Simulation summary

1. AlGa₃PSb₃ in R3m, No. 160, +1% biaxial strain in the (0001) plane: PET-OMAD-S (machine-learned potential) volume 27 Å³/atom
2. 211 MAX phase AlNb₂C, +3.6% uniaxial strain along [11-20]: DFT (PBEsol) calculated band-gap energy 0.0 eV; vs experiment: unstrained AlNb2C (P63/mmc): band gap = 0 eV (a metal, no gap)
3. Al2Te3 in R-3c: WC (remark: doubtful: the gap is so narrow that the bands may be crossed or inverted) calculated direct band gap 0.214 eV; vs experiment: Al2Te3 (hexagonal, P63mc): band gap = 2.3 eV
4. Cu2TlIn5P4S4 in I-42m: r2SCAN meta-GGA ΔE_f -0.4 eV/atom
5. Na₃TeF in Pm3̄m, No. 221, +1.5% biaxial strain in the (001) plane: revTPSS CBM effective mass 0.24 m_0
6. Ti₈Ge in I4/mmm, No. 139, +1% uniaxial strain along [110]: DFT (PBEsol) density of states N(E) averaged over approximately E_F ± 0.2 eV 1.206 states/eV per atom, strain energy 0.480 meV per atom, uniaxial tensile stress (negative in compression) 0.872 GPa
7. La3FeGaS7 in P63, spins ferromagnetic: r2SCAN meta-GGA (remark: doubtful: it includes the strain energy of another functional's geometry) ΔE_f -1.8 eV/atom
8. MnCaAsH in P4/nmm, No. 129, at 10 GPa: HSE06 hybrid DFT calculated band-gap energy 0.0 eV
9. W₃Ti₂O₁₂ in Pbcn, No. 60: DFT (PBEsol) net magnetization 0.1 μB per atom
10. H₄MnP₃NS₆ in R3, No. 146: DFT (PBEsol) (remark: without LO-TO splitting) highest phonon wavenumber at q = 0 (without LO–TO splitting) 3268 cm-1
11. AuLa in P6₃/mmc, No. 194: r2SCAN meta-GGA ΔE_f -0.8 eV/atom
12. WRu₃Ge₄ in R3, No. 146: PET-OMat-S (machine-learned potential) bulk modulus K 176 GPa
13. CoSr₂B₂O₆ in C2/m, No. 12: DFT (PBEsol) lattice constant a 8.944 Å, b lattice parameter 5.133 Å, lattice constant c 6.092 Å, density 4.748 g/cm^3, mean nearest-neighbour (NN) spacing 1.663 Å, lattice angle β of the conventional cell 118.4 degrees
14. Ba2AuN in R-3m: DFT (PBEsol) (remark: without LO-TO splitting) highest phonon wavenumber at q = 0 (without LO–TO splitting) 336 cm-1
15. BeMg3S2Te2 in R3m: DFT (PBEsol) volume 25 Å³/atom
16. Sc₂CdSiO₆ in R3, No. 146: HSE06 hybrid DFT calculated band-gap energy 5.2 eV
17. SrPd2AsP3 in Imm2, +1.6% biaxial strain in the (010) plane: r2SCAN meta-GGA lattice constant a 5.777 Å, b lattice parameter 6.928 Å, lattice constant c 7.236 Å, density 5.370 g/cm^3, mean nearest-neighbour (NN) spacing 2.422 Å, shortest As–X distance (X in the first shell) 2.302 Å
18. La₃MgN in Pmmm, No. 47, -3% biaxial strain in the (010) plane: HSE06 hybrid DFT density of states N(E) averaged over approximately E_F ± 0.2 eV 0.836 states/eV per atom, strain energy 11.05 meV per atom, mean biaxial stress (tension positive) -2.060 GPa
19. SrCaFeGeO6 in F-43m: CHGNet 0.3.0 (machine-learned potential) longitudinal wave velocity of the polycrystalline aggregate 6.535 km s⁻¹, speed of sound (shear waves, polycrystal) 3.224 km s⁻¹, elastic-constant Debye temperature T_D 476.2 K
20. HfSn₂GeO₆ in R3, No. 146: HSE12 calculated band-gap energy 3.1 eV
21. Ga₂Mg₃O₆ in R3m, No. 160: DFT (PBEsol) (remark: doubtful) hole effective mass m_h* harmonically averaged over directions 2.650 m_0
22. BaLaMnO4 in I4mm: DFT (PBEsol) volume 14 Å³/atom
23. SeO2 in Pmc21: DFT-LDA hole effective mass m_h* harmonically averaged over directions 2.100 m_0
24. Fe4IrPdGe2 in P-4m2: DFT (PBEsol) density of states N(E) averaged over approximately E_F ± 0.2 eV 0.622 states/eV per atom, spin polarization P close to the Fermi level -45.99 %, max. atomic spin moment m_s 2.705 μ_B
25. Ni₂Co₄Fe in R3m, No. 160: MEAM (force field) (remark: doubtful: the cell isn't fully relaxed) bulk modulus K 219 GPa
26. NbK₂Br₄I₂ in I4/mmm, No. 139: DFT (PBEsol) volume 33 Å³/atom
27. AuAgLa₂O₄ in P1̄, No. 2: r2SCAN meta-GGA volume 18 Å³/atom
28. Al₄InN₂P₃ in R3m, No. 160: HSE06 hybrid DFT volume 17 Å³/atom
29. Al₂Pt₂TaGe in I4/mmm, No. 139: MS0 density of states N(E) averaged over approximately E_F ± 0.4 eV 0.415 states/eV per atom
30. 1T-WS2 in P-3m1: GFN1-xTB (tight binding) volume 16 Å³/atom; vs experiment: WS2 (R3m): volume = 17.74 Å³/atom (diffraction)
31. CoTa in P2₁/m, No. 11: PET-OMat-S (machine-learned potential) bulk modulus K 222 GPa
32. Sn₃Fe₃V₂ in Pmmm, No. 47: DFT (PBEsol) volume 15 Å³/atom